Computed values

[r²SCAN+rVV10] γ-Nb4N3 (space group I4/mmm): calculated E_g = 0.00 eV [experiment: Nb4N3 (tetragonal, I4/mmm): band gap 0 eV (a metal, no gap)]
[GGA-PBE] Sc3AlO6 (space group R-3): calculated E_g = 4.42 eV
[HSE06 with spin-orbit coupling] MoTeSe (space group P-6m2): calculated E_g = 0.60 eV
[HSE] Rb2PdC2 (space group P-3m1): calculated E_g = 2.42 eV [experiment: optical gap 2.77 eV (at the absorption edge's inflection point, at an unstated temperature, by diffuse reflectance, on a powder)]
[HSE] CaBi2Cl2 (space group R-3m): calculated E_g = 1.01 eV
[r²SCAN+rVV10] Na6MnSe4 (space group P63mc): calculated E_g = 2.14 eV
[r²SCAN] grumiplucite (Bi2HgS4): calculated E_g = 1.50 eV [experiment: band gap 1.41 eV (powder, diffuse reflectance)]
[r²SCAN] NaRe2ON3 (space group Pm): calculated E_g = 0.36 eV
[r²SCAN+rVV10] Sn9Si16O30S20 (space group C2): calculated E_g = 1.75 eV
[HSE] Tl2PbTe2 (space group R-3m): calculated E_g = 0.41 eV
[HSE] LaPdSb (space group F-43m): calculated E_g = 0.60 eV
[HSE] Na3TaSe4 (space group I-43m): calculated E_g = 2.44 eV
[HSE] Al2SiO2N2 (space group Cmc21): calculated E_g = 4.20 eV [experiment: Al2SiO2N2 (beta-sialon, P63/m): band gap 5.0 eV (ceramic)]
[r²SCAN] CuNi2O4 (space group P-1): calculated E_g = 0.00 eV
[r²SCAN] YNiAl (space group P-62m): calculated E_g = 0.00 eV
[HSE] Li2LuScO4 (space group I-4m2): calculated E_g = 5.91 eV